formula, symmetry, expt., method, high-frequency dielectric constant (HSE06)
orthorhombic perovskite TiCdO₃, Pnma, -, "HSE06, on the structure from r²SCANh", 5.69
2H-WTe2, P63/mmc, -, "HSE06, on the structure from r²SCAN+D4", 13.62
orthorhombic TiGeO₄, Cmmm, -, "HSE06, on the structure from r²SCAN", 4.88
triclinic Sr₃Zr₂TiB₆O₁₈, P1̄, -, "HSE06, on the structure from r²SCAN", 3.21
HfSnS3, Pnma, -, "HSE06, on the structure from r²SCAN+rVV10", 7.50
Pb3Hf2S7, Pnma, -, "HSE06, on the structure from r²SCAN+rVV10", 8.28
orthorhombic LiTiO₅P, Pnma, -, "HSE06, on the structure from r²SCAN", 3.36
tetragonal Zr₂RhMnTe₂, P4̄m2, -, "HSE06, on the structure from r²SCAN+rVV10", 17.80
rhombohedral Ti₄La₂O₁₁, R3c, -, "HSE06, on the structure from r²SCAN", 5.36
β-SnS, Cmcm, "SnS (Pnma): electronic permittivity = 14 (single crystal, along c, 300 K, oscillator fit to polarised far-infrared reflectivity)", "HSE06, on the structure from rev-vdW-DF2", 15.56
cubic TaCu₃Se₄, P4̄3m, -, "HSE06, on the structure from B3LYP", 5.31
orthorhombic HfPbS₃, Cmcm, -, "HSE06, on the structure from r²SCAN+rVV10", 8.82
Nb3VO5, P-1, -, "HSE06, on the structure from r²SCAN+U", 8.06
rhombohedral ordered SrZr₀.₅Ti₀.₅B₂O₆, R3̄, -, "HSE06, on the structure from r²SCAN", 3.27
monoclinic ordered LaZr₀.₅Ti₀.₅O₂N, Pc, -, "HSE06, on the structure from r²SCAN", 5.96
tetragonal GeAs₂Se₃, P4₁2₁2, -, "HSE06, on the structure from r²SCAN+rVV10", 7.84
orthorhombic Mn₂GdO₅, -, -, "HSE06, on the structure from r²SCAN", 5.28
RuI2, P-3m1, -, "HSE06, on the structure from r²SCAN+rVV10", 7.27
α-Fe₂O₃, R3̄c, "electronic permittivity = 6.7 (single crystal, along c, infrared reflectivity)", "HSE06, on the structure from r²SCAN+U", 6.12
orthorhombic Cs₃PO₄, Pnma, -, "HSE06, on the structure from r²SCAN", 2.61
tetragonal TiZn₂GeN₄, I4̄, -, "HSE06, on the structure from r²SCAN", 5.97
rhombohedral Sb₂S₃, R3̄m, "Sb2S3 (Pnma): electronic permittivity = 7.2 (in the basal plane, 320 K, infrared reflectance)", "HSE06, on the structure from r²SCAN+rVV10", 14.61
cubic SnPtSe, P2₁3, -, "HSE06, on the structure from r²SCAN+rVV10", 19.73
monoclinic NbTiYO₆, P2₁/c, -, "HSE06, on the structure from r²SCAN", 4.60
rhombohedral SnIn₃Pt₄Ti₄Li₃, R3m, -, "HSE06, on the structure from r²SCAN+rVV10", 18.24